{"formula": "Zn₄Pt₂InAl", "sg": "P-6m2", "xc": "LDA", "density of states within about 0.2 eV of the Fermi level [states/eV per atom]": 0.238}
{"formula": "PtAu₅", "sg": "Cmmm", "xc": "r2SCAN", "energy of formation [eV/atom]": 0.0}
{"formula": "L12 ZrRh₃", "xc": "SCAN", "volume [Å³/atom]": 15, "lab value": "volume 15.14 Å³/atom (diffraction)"}
{"formula": "BSe", "sg": "R3m", "xc": "evGW@r²SCAN", "calculated band gap [eV]": 3.2}